Calculated properties

Calculations on SnGe2N4 (P21/m, #11) with HSE06 yield a computed VBM–CBM gap of 2.56 eV.
With r2SCAN, we obtain for BaSr4Ta2Nb2O15 (P3m1) a cell volume per atom of 13.6 Å^3/atom.
With rev-vdW-DF2, we obtain for a two-dimensional (2D) nanosheet of MoReS4 (Pmma, #51) (3-layer) a cleaving energy of 0.55 J/m².
Calculations on the (110) surface of alpha-CsCl (Pm-3m) (11.5 Å film) with LDA yield an electron affinity of 1.20 eV.
Calculations on the CsCl-type PdAl (110) surface (slab thickness = 8.6 Å) with PBE yield a D(E) averaged from about 0.2 eV below to about 0.2 eV above EF of 0.399 states/eV per atom.
With PBE, we obtain for Zn_Ga in spinel cadmium gallium oxide (Fd-3m, #227) (site fraction 1/8) a lattice parameter along the a axis of 8.770 Å, an average distance from the dopant site to its 6 nearest neighbors of 2.116 Å and a relative variation of the volume per atom of 0.591 %.
Calculations on the (11-20) surface of ZnSiN2 (R3m) (7.6 Å film) with HSE06@PBE yield a computed Eg (direct) of 2.483 eV.
In experiments on RbBr (Fm-3m), the optical gap is 6.6 eV (lowest absorption peak). With r2SCAN, we obtain for B1 rubidium bromide a computed VBM–CBM gap of 4.98 eV.